{"compound": "CsVOBrCl3", "space_group": "P1", "system": "-2% biaxial strain in the (100) plane", "method": "DFT-r2SCAN", "longest Cl bond length in the first coordination shell [angstrom]": 2.289, "lattice strain Δd/d0 of the (100) planes [%]": 2.403}
{"compound": "rhombohedral Zn5S3Se2", "space_group": "R3m, no. 160", "method": "DFT-HSE06", "remark": "doubtful: it includes the strain energy of another functional's geometry", "E_form [eV atom⁻¹]": -0.9}
{"compound": "tetragonal intermetallic AlPdAu6", "space_group": "I4/mmm, no. 139", "system": "using the MgPdAu6 cell parameters", "method": "LDA (VWN)", "mean density of states in a window of roughly ±0.2 eV centred on EF [states/eV per atom]": 0.304}
{"compound": "trigonal titanium molybdenum silicide Ti3MoSi2", "space_group": "P-3m1, no. 164", "method": "DFT-r2SCAN", "mean density of states in a window of roughly ±0.2 eV centred on EF [states/eV per atom]": 0.657, "directionally averaged bare plasma frequency [eV]": 3.444, "ab-plane unscreened plasma frequency [eV]": 3.069, "c-axis Drude plasma frequency [eV]": 4.093, "ρ × λ (directional average) [10⁻¹⁶ Ω m²]": 13.87, "ρλ figure of merit for basal-plane transport [10⁻¹⁶ Ω m²]": 16.13}
{"compound": "orthorhombic chlorine azide", "space_group": "Cmc2_1, no. 36", "system": "at 4 GPa", "method": "GW (G0W0@PBE)", "computed min. direct gap [eV]": 4.921}
{"compound": "triclinic NaGaGeSeS3", "space_group": "P1, no. 1", "method": "DFT-HSE06", "computed E_gap [eV]": 3.6}
{"compound": "tetragonal In4PAs2Sb", "space_group": "I-42m, no. 121", "method": "WC", "E_form [eV atom⁻¹]": -0.2}
{"compound": "rhombohedral Ba2SbBr", "space_group": "R-3m, no. 166", "method": "DFT-PBEsol", "remark": "without LO-TO splitting", "highest optical phonon frequency at Γ [cm-1]": 112}
{"compound": "tetragonal intermetallic NbMoCu6", "space_group": "P4/mmm, no. 123", "method": "DFT-HSE06", "remark": "without LO-TO splitting", "highest optical phonon frequency at Γ [cm-1]": 249}
{"compound": "cubic nickel(II) sulfide", "space_group": "Fm-3m, no. 225", "method": "DFT-HSE06", "cell volume per atom [Å³ per atom]": 13, "lab value": "NiS (R3m): volume = 13.96 Å³/atom (diffraction)"}
{"compound": "rhombohedral gallium aluminum oxide GaAlO3", "space_group": "R3m, no. 160", "system": "at 1 GPa", "method": "rev-vdW-DF2", "wavenumber of the lowest-lying optical phonon at the Brillouin zone centre (negative if imaginary) [cm-1]": 130.9, "lattice thermal conductivity at 300 K, averaged over x, y and z [W/m-K]": 5.644, "κL (⊥ c, 300 K) [W/m-K]": 5.409, "lattice thermal conductivity parallel to c (300 K) [W/m-K]": 6.112, "directionally averaged lattice thermal conductivity at 300 K without isotope scattering [W/m-K]": 5.659}
{"compound": "Mg3HgS4", "space_group": "Cmmm", "method": "DFT-HSE06", "computed E_gap [eV]": 1.1}
{"compound": "rutile iridium oxide", "system": "uniaxially strained by +3% along [001]", "method": "LAK", "cell volume per atom [Å³ per atom]": 11, "lab value": "unstrained IrO2 (P42/mnm): volume = 10.68 Å³/atom (diffraction)"}
{"compound": "cubic intermetallic TaPt3", "space_group": "Pm-3m, no. 221", "method": "HSE12", "remark": "without LO-TO splitting", "highest optical phonon frequency at Γ [cm-1]": 165}
{"compound": "HfZr3Ga4Sb4", "space_group": "I4mm", "method": "DFT-r2SCAN", "cell volume per atom [Å³ per atom]": 22}
{"compound": "monoclinic NaAlSe2S", "space_group": "Cm, no. 8", "method": "PET-OMAD-S (machine-learned potential)", "wavenumber of the lowest-lying optical phonon at the Brillouin zone centre (negative if imaginary) [cm-1]": -173.5}